* rhombohedral CaPdGaGe (space group R3m, #160): PET-MAD-S 1.6 (machine-learned potential) (remark: without LO-TO splitting) ω$_{max}$(Γ) 230 cm^-1
* burnt lime, at 4 GPa: r²SCAN computed minimum direct energy gap 4.556 eV [expt.: CaO (Fm-3m) at ambient pressure: smallest direct gap 7.08 eV (assigned to Γ though others put the least direct gap at X, at an unstated temperature)]
* tetragonal VRu$_{2}$Zn (space group P4/mmm, #123), at 4 GPa: GGA-PBEsol wavenumber of the lowest-lying optical phonon at the Brillouin zone centre (negative if imaginary) 58.06 cm^-1
* orthorhombic ScBa$_{2}$TaO$_{6}$ (space group Amm2, #38): r²SCAN (remark: without LO-TO splitting) ω$_{max}$(Γ) 759 cm^-1